Crystal, Symmetry, Case, experimental value, Method, Remark, Result
TaCo2Al, "P4/mmm, No. 123", -, -, MACE-MPA-0 (machine-learned potential), doubtful: it relaxed to a cell whose proportions differ from the given one's by over 8%, elastic modulus C44 76.75 GPa; Poisson's ratio νH in the Hill approximation 0.350; polycrystalline longitudinal sound velocity 5.356 km/s; shear sound speed (polycrystalline) 2.572 km/s; Debye temperature from elastic constants 366.2 K
LaBiFe2O6, "R3, No. 146", -, -, PET-OMat-S (machine-learned potential), -, elastic modulus C44 58.45 GPa; Poisson's ratio νH in the Hill approximation 0.278; polycrystalline longitudinal sound velocity 5.290 km/s; shear sound speed (polycrystalline) 2.932 km/s; Debye temperature from elastic constants 416.7 K
SnGeSi14, "P-42m, No. 111", -, -, PET-OMat-S (machine-learned potential), -, elastic modulus C44 67.00 GPa
TaFe6Si6, "P6/mmm, No. 191", -, -, PET-OMat-S (machine-learned potential), not the ground state, elastic modulus C44 123.8 GPa; Poisson's ratio νH in the Hill approximation 0.291; polycrystalline longitudinal sound velocity 6.451 km/s; shear sound speed (polycrystalline) 3.502 km/s; Debye temperature from elastic constants 507.4 K
Ru3Zr2N5, R-3m, -, -, PET-OMat-S (machine-learned potential), -, elastic modulus C44 161.9 GPa; Poisson's ratio νH in the Hill approximation 0.279; polycrystalline longitudinal sound velocity 7.429 km/s; shear sound speed (polycrystalline) 4.116 km/s; Debye temperature from elastic constants 622.9 K
In3AlAsSb3, "R3m, No. 160", -, -, PET-OMat-S (machine-learned potential), -, elastic modulus C44 25.11 GPa
SnGeTe2, "P4/mmm, No. 123", -, -, PBE, doubtful, elastic modulus C44 21.07 GPa; Poisson's ratio νH in the Hill approximation 0.199; polycrystalline longitudinal sound velocity 3.784 km/s; shear sound speed (polycrystalline) 2.318 km/s; Debye temperature from elastic constants 243.5 K
Na2ZnPbO4, "I-4m2, No. 119", at 3 GPa, -, MACE-MPA-0 (machine-learned potential), -, elastic modulus C44 45.85 GPa
wurtzite mercuric telluride, -, -, "HgTe (F-43m): Poisson's ratio = 0.344 (isotropic average of measured elastic constants), longitudinal speed of sound = 2.76 km/s (298 K), Debye temperature = 141.5 K", PET-OMAD-S (machine-learned potential), -, elastic modulus C44 8.95 GPa; Poisson's ratio νH in the Hill approximation 0.378; polycrystalline longitudinal sound velocity 2.550 km/s; shear sound speed (polycrystalline) 1.128 km/s; Debye temperature from elastic constants 116.3 K
rock-salt TiN, Fm-3m, -, "C44 = 170 GPa (cubic), Poisson's ratio = 0.22, longitudinal speed of sound = 9.4 km/s (Brillouin scattering), transverse speed of sound = 5.72 km/s (Brillouin scattering), Debye temperature = 636 K (B1, calorimetric, computed per mole of metal atoms only, low-temperature specific heat)", rSCAN, -, elastic modulus C44 173.5 GPa; Poisson's ratio νH in the Hill approximation 0.235; polycrystalline longitudinal sound velocity 10.33 km/s; shear sound speed (polycrystalline) 6.080 km/s; Debye temperature from elastic constants 948.2 K
CuAlSn2P4, "I-4, No. 82", -, -, PET-MAD-S 1.6 (machine-learned potential), -, elastic modulus C44 49.42 GPa
Al5P3Sb2, "R3m, No. 160", -, -, MACE-MPA-0 (machine-learned potential), -, elastic modulus C44 29.98 GPa
Co4NiSi10, "R-3m, No. 166", -, -, PET-OMat-S (machine-learned potential), -, elastic modulus C44 61.35 GPa
TiAl3O6, R3, -, -, MACE-MPA-0 (machine-learned potential), -, elastic modulus C44 99.56 GPa
MgLiSn, F-43m, -, -, PBE+D3(BJ), -, elastic modulus C44 26.18 GPa; Poisson's ratio νH in the Hill approximation 0.259; polycrystalline longitudinal sound velocity 4.090 km/s; shear sound speed (polycrystalline) 2.334 km/s; Debye temperature from elastic constants 277.4 K
Mg3CdZn2O6, "P3m1, No. 156", -, -, MACE-MPA-0 (machine-learned potential), -, elastic modulus C44 32.51 GPa
MnFe2Ni, P3m1, -, -, SevenNet-0 (machine-learned potential), -, elastic modulus C44 96.32 GPa; Poisson's ratio νH in the Hill approximation 0.295; polycrystalline longitudinal sound velocity 6.718 km/s; shear sound speed (polycrystalline) 3.620 km/s; Debye temperature from elastic constants 545.8 K
GeSSe, "P3m1, No. 156", -, -, PBE+D3(BJ), -, elastic modulus C44 11.28 GPa
Ti2CuAl2, "R3m, No. 160", -, -, PET-OMat-S (machine-learned potential), -, elastic modulus C44 36.03 GPa; Poisson's ratio νH in the Hill approximation 0.389; polycrystalline longitudinal sound velocity 5.408 km/s; shear sound speed (polycrystalline) 2.305 km/s; Debye temperature from elastic constants 308.4 K
face-centered cubic copper, -, -, "C44 = 75.4 GPa (cubic, single crystal, 298 K)", PBE, -, elastic modulus C44 81.59 GPa
RhNi5Al6, "P4/mmm, No. 123", -, -, MACE-MPA-0 (machine-learned potential), -, elastic modulus C44 113.3 GPa; Poisson's ratio νH in the Hill approximation 0.309; polycrystalline longitudinal sound velocity 6.652 km/s; shear sound speed (polycrystalline) 3.500 km/s; Debye temperature from elastic constants 505.1 K
B2AsPO8, "I-4, No. 82", -, -, MACE-MPA-0 (machine-learned potential), -, elastic modulus C44 52.88 GPa
WTeO6, P4/mmm, -, -, MACE-MPA-0 (machine-learned potential), -, elastic modulus C44 65.54 GPa; Poisson's ratio νH in the Hill approximation 0.228; polycrystalline longitudinal sound velocity 7.277 km/s; shear sound speed (polycrystalline) 4.320 km/s; Debye temperature from elastic constants 588.0 K
ThPt3, Pm-3m, -, -, LDA, -, elastic modulus C44 53.07 GPa; Poisson's ratio νH in the Hill approximation 0.380; polycrystalline longitudinal sound velocity 3.899 km/s; shear sound speed (polycrystalline) 1.716 km/s; Debye temperature from elastic constants 220.4 K